{"formula": "GeS", "sg": "P3m1", "xc": "r2SCAN+rVV10", "volume per atom [Å^3/atom]": 23, "expt.": "GeS (Pnma): volume = 20.54 Å³/atom (diffraction)"}
{"formula": "MgHgSn2As4", "sg": "I-4", "xc": "HSE", "calculated E_gap [eV]": 0.5}
{"formula": "InB3P4", "sg": "I-42m", "xc": "r²SCAN", "modulus of rigidity [GPa]": 99, "Young's modulus [GPa]": 236}
{"formula": "Zr4TiC5", "sg": "R-3m", "xc": "r²SCAN", "formation energy from the elements [eV/atom]": -1.0}
{"formula": "PdAg2Se", "sg": "Cmcm", "xc": "r2SCAN+rVV10", "volume per atom [Å^3/atom]": 18}
{"formula": "jervisite (NaScSi2O6)", "xc": "r²SCAN", "density ρ [g/cm^3]": 3.21, "energy relative to the most stable decomposition products [meV per atom]": -32, "E_coh [eV/atom]": 6.31}
{"formula": "Cu2TeSe2", "sg": "C2", "case": "(100) slab", "xc": "r2SCAN+rVV10", "remark": "perhaps lowered by a distortion", "surface energy σ [J/m2]": 0.5}
{"formula": "Zr2NiP2", "sg": "P63/mmc", "case": "(10-12) slab, spin polarization neglected", "xc": "r²SCAN", "surface energy σ [J/m2]": 1.9}